| crystal | symmetry | lab value | method | result |
|---|---|---|---|---|
| SrReO2N | Pmma | - | r2SCAN meta-GGA | electrons per atom (filled shells, Re 5d) 4.7; band centre from the Fermi level (filled shells, Re 5d) -5.06 eV; electrons per atom (filled shells, O 2p) 5.1; band centre from the Fermi level (filled shells, O 2p) -5.13 eV; electrons per atom (filled shells, N 2p) 4.1; band centre from the Fermi level (filled shells, N 2p) -5.42 eV |
| Tl2TbYS4 | P2/m | - | r2SCAN+rVV10 | electron density of states mass 1.6 m_e; effective density of conduction states at 300 K 5.1e+19 per cm³; distance to the next conduction band 0.03 eV; hole mass 0.36 m_e; hole density of states mass 0.40 m_e; effective density of valence states at 300 K 6.4e+18 per cm³ |
| Nd2(CO3)3 | I213 | - | r2SCAN meta-GGA | nearest neighbours (C–O) 1.28 Å; nearest neighbours (Nd–O) 2.46 Å |
| Zn2GeF6 | P-31m | - | r2SCAN meta-GGA | bulk modulus 86 GPa |
| BiSnTe2 | Cmcm | - | r2SCAN+rVV10 | unscreened plasma energy of free electrons 4.88 eV; least unscreened plasma energy over polarisations 4.71 eV; lowest plasmon 15.45 eV; plasmonic quality −ε1/ε2 at 633 nm 0.21; sunlight absorbed by an opaque piece 31 %; daylight through a 10 nm film 13 % |
| Ca3YNi8 | R3m | - | r2SCAN meta-GGA | states at the Fermi level per eV per atom of its element (Ca 3d) 0.33; states at the Fermi level per eV per atom of its element (Y 4d) 0.75; states at the Fermi level per eV per atom of its element (Ni 3d) 0.93 |
| CsCl-type plutonium monoarsenide | - | PuAs (Fm-3m): saturation moment per atom = 0.175 μB | r2SCAN meta-GGA | magnetic moment 0.0 μB/atom |
| Rb3Tl3As2 | Cmcm | - | r2SCAN+rVV10 | sunlight absorbed by an opaque piece 64 %; daylight through a 10 nm film 41 %; width of hyperbolic range 0.00 eV; mean interband ε2 from 800 to 2500 nm 7.7 |
| Ca2ZnSi | Amm2 | - | r2SCAN meta-GGA | shear modulus 31.8 GPa; Young's modulus 77.2 GPa; Poisson ratio 0.21; density 2.86 g/cm³; hydrostatic bulk modulus 44.3 GPa; universal anisotropy index 0.26 |
| tyrrellite (CuCo2Se4) | - | - | r2SCAN meta-GGA | colour CIELAB (L*) 74; colour CIELAB (a*) -4; colour CIELAB (b*) 5; colour CIELAB (C*) 6 |
| BaVOF4 | Pca21 | - | HSE06 hybrid DFT | computed least direct gap 3.10 eV |
| CoPd2Se4 | Imma | - | r2SCAN meta-GGA | unscreened plasma energy of free electrons 2.85 eV; least unscreened plasma energy over polarisations 2.68 eV; lowest plasmon 19.67 eV; sunlight absorbed by an opaque piece 46 %; daylight through a 10 nm film 25 %; width of hyperbolic range 0.00 eV |
| Y3AgIn5 | P-62m | - | r2SCAN meta-GGA | colour CIELAB (L*) 77; colour CIELAB (a*) 0.00; colour CIELAB (b*) -4; colour CIELAB (C*) 4 |
| V5CrGa2 | I4/mmm | - | r2SCAN + SOC | magnetic anisotropy constant -0.15 MJ/m³; magnetic anisotropy energy -0.026 meV per magnetic atom |
| Cs5LiAs2 | P63/mmc | - | r2SCAN+rVV10 | electron effective mass 0.27 m_e |
| Na3La3ZrTe8 | R-3m | - | r2SCAN+rVV10 | formation energy -1.5 eV/atom |
| lanthanum aluminium oxide (LaAlO3) | Imma | LaAlO3 (R-3c): quadrupole coupling = 7.1 MHz (for La, give or take 0.4, for ¹³⁹La, by nuclear magnetic resonance, on a powder) | r2SCAN meta-GGA | field gradient Vzz (La) -2.76 ×10²¹ V/m²; field gradient's asymmetry (La) 0.69; quadrupole coupling size (La) 13.8 MHz; highest NQR line (La) 2.80 MHz; field gradient Vzz (Al) 0.039 ×10²¹ V/m²; field gradient's asymmetry (Al) 0.85 |
| Al(OH)2At·2H2O | C2/c | - | r2SCAN+rVV10 | mean Bader charge (Al) 2.61 e; mean Bader charge (O) -1.39 e; mean Bader charge (H) 0.60 e; mean Bader charge (At) -0.64 e |
| Na3LiNiTeO6 | C2 | - | r2SCAN+U | energy above hull 22 meV/atom; density 4.52 g/cm³; formation energy with spin-orbit coupling -1.729 eV/atom |
| CrAm2SbO7 | Imma | - | r2SCAN+U | magnetic moment 0.8 μB/atom |
| V4Ru5Ge | P4/mmm | - | r2SCAN meta-GGA | reflectance (450 nm) 62 %; reflectance (550 nm) 59 %; reflectance (633 nm) 58 %; reflectance (650 nm) 58 % |
| Sc5AsTe5 | C2/m | - | r2SCAN+rVV10 | mean Bader charge (Sc) 1.62 e; mean Bader charge (As) -1.85 e; mean Bader charge (Te) -1.25 e |
| CuNiV4O12 | C2 | - | r2SCAN+U | quadrupole coupling size (Ni) 23.5 MHz; highest NQR line (Ni) 11.7 MHz |
| C7H8BrCuNO | P-1 | - | r2SCAN+rVV10 | electron density of states mass 19 m_e; effective density of conduction states at 300 K 2e+21 per cm³; distance to the next conduction band of its spin 0.01 eV; hole mass 29 m_e; hole density of states mass 11 m_e; effective density of valence states at 300 K 8.8e+20 per cm³ |